Q: What does GGA-PBEsol give for InGaAl₄N₆ (P3m1) (+0.75% biaxial strain in the (0001) plane)?
A: The volume is 11.5 Å³ per atom.

Task: estimate the PET-OMat-S (machine-learned potential) result for ThAl (Cmcm).
Answer: volume 26.8 Å³ per atom

Task: estimate the PET-OMat-S (machine-learned potential) result for rhombohedral LaAlO3 (R-3c).
Answer: volume 11.1 Å³ per atom
Experimentally, it has a volume of 11.05 Å³/atom (diffraction).

Q: What does GGA-PBE give for MnFe₂ (Cmmm) (+1% biaxial strain in the (001) plane)?
A: The volume is 11.4 Å³ per atom.

Q: What does PET-OMat-S+D3(BJ) (machine-learned potential) give for hexagonal gallium(III) nitride?
A: The volume is 11.5 Å³ per atom.
Experiment gives it a volume of 11.52 Å³/atom (diffraction).

Q: What does PBE+D3 give for AuInSeTe (P3m1) (at 4 GPa)?
A: The volume is 28.7 Å³ per atom.

Task: estimate the GGA-PBE result for strontium magnesium tungstate (I4/m).
Answer: volume 12.7 Å³ per atom

Task: estimate the MACE-MPA-0+D3(BJ) (machine-learned potential) result for phosphorus triiodide (R3̄) (-1.5% uniaxial strain along [1-100]) (remark: doubtful: this method may have relaxed the cell to another structure than the given one).
Answer: volume 32.8 Å³ per atom

Q: What does PBE+D3 give for Ga3AlN2As2 (Cmm2) (-1% biaxial strain in the (001) plane)?
A: The volume is 16.5 Å³ per atom.

Q: What does GGA-PBE give for TiAgAl2 (P4/mmm) (at 4.5 GPa)?
A: The volume is 15.7 Å³ per atom.

Task: estimate the GGA-PBEsol result for MnPtNi₆ (Fm3̄m) (-1.2% biaxial strain in the (111) plane).
Answer: volume 11.1 Å³ per atom

Task: estimate the PET-OMat-S (machine-learned potential) result for Hf3ZrO8 (Cmmm).
Answer: volume 10.9 Å³ per atom